Calculations on SrBi3 (Pm-3m) with PBEsol (remark: doubtful) yield a ρ of 9.566 g/cm3.

Experimentally, Hf2Ni (I4/mcm) has a = 6.405, c = 5.252 Å. With PBEsol, we obtain for Hf2Ni (I4/mcm) a ρ of 13.33 g/cm3, a ⟨d$_{NN}$⟩ of 2.656 angstrom, an a of 6.351 angstrom, a c-axis length of 5.137 angstrom and an average distance from the Ni site to its 10 nearest neighbors of 2.674 angstrom.

Calculations on Pt$_{3}$Ir (P$\bar{6}$m2, No. 187) with PBEsol yield a ρ of 21.69 g/cm3, a ⟨d$_{NN}$⟩ of 2.734 angstrom, an a of 2.734 angstrom, a c-axis length of 9.195 angstrom and an average distance from the Pt site to its 12 nearest neighbors of 2.769 angstrom.

Calculations on tripotassium phosphide (K$_{3}$P) (Fm$\bar{3}$m, No. 225) with PBEsol yield a ρ of 2.029 g/cm3, a ⟨d$_{NN}$⟩ of 3.403 angstrom, an a of 7.859 angstrom and an average distance from the P site to its 8 nearest neighbors of 3.403 angstrom.

With PBEsol, we obtain for MoTaW$_{2}$ (P4mm, No. 99) a ρ of 16.73 g/cm3, a ⟨d$_{NN}$⟩ of 2.739 angstrom, an a of 3.171 angstrom, a c-axis length of 6.364 angstrom and an average distance from the Mo site to its 14 nearest neighbors of 2.929 angstrom.

As measured, LuRh3B (Pm-3m) has a = 4.12 Å (diffraction). With PBEsol, we obtain for LuRh3B (Pm-3m) a ρ of 11.73 g/cm3, a ⟨d$_{NN}$⟩ of 2.231 angstrom, an a of 4.121 angstrom and an average distance from the Lu site to its 12 nearest neighbors of 2.914 angstrom.

With r²SCAN, we obtain for Pt$_{2}$CuIn (P4/mmm, No. 123) a ρ of 15.26 g/cm3, a ⟨d$_{NN}$⟩ of 2.768 angstrom, an a of 4.046 angstrom, a c-axis length of 3.779 angstrom and an average distance from the In site to its 12 nearest neighbors of 2.799 angstrom.

With PBEsol, we obtain for ordered Al$_{0.25}$Ga$_{0.75}$Sb (P$\bar{4}$3m, No. 215) a ρ of 5.225 g/cm3, a ⟨d$_{NN}$⟩ of 2.651 angstrom, an a of 6.126 angstrom, an avg. distance from Ga to its 4 NNs of 2.649 angstrom and an avg. distance from Al to its 4 NNs of 2.662 angstrom.

Experiment gives unstrained CaF2 (fluorite, Fm-3m) a density of 3.1 g/cm³ (specific gravity of mineral). Calculations on CaF2 (Fm-3m) (-1.5% biaxial strain in the (001) plane) with PBEsol yield a ρ of 3.315 g/cm3, a ⟨d$_{NN}$⟩ of 2.334 angstrom, a minimum first-shell distance around F of 2.334 angstrom, a longest F–neighbour distance in the first coordination sphere of 2.334 angstrom and a perpendicular strain ε$_{⊥}$ along the (001) normal of 0.904 %.

With PBEsol, we obtain for Ta$_{3}$Ru$_{2}$Ga (P4/mmm, No. 123) a ρ of 14.22 g/cm3, a ⟨d$_{NN}$⟩ of 2.730 angstrom, an a of 2.967 angstrom, a c-axis length of 10.81 angstrom and an average distance from the Ga site to its 12 nearest neighbors of 2.900 angstrom.

Calculations on Nb$_{4}$Si$_{2}$CN (P$\bar{3}$m1, No. 164) with PBEsol yield a ρ of 6.959 g/cm3, a ⟨d$_{NN}$⟩ of 2.297 angstrom, an a of 3.191 angstrom, a c-axis length of 12.28 angstrom and an average distance from the Si site to its 12 nearest neighbors of 2.920 angstrom.

Measurements on TiN (Fm-3m) find a density of 5.4 g/cm³ (cubic, 293 K) and a = 4.242 Å (fcc rocksalt, ceramic, X-ray diffraction). Calculations on titanium(III) nitride (TiN) with PBEsol yield a ρ of 5.532 g/cm3, a ⟨d$_{NN}$⟩ of 2.102 angstrom, an a of 4.204 angstrom and an avg. distance from N to its 6 NNs of 2.102 angstrom.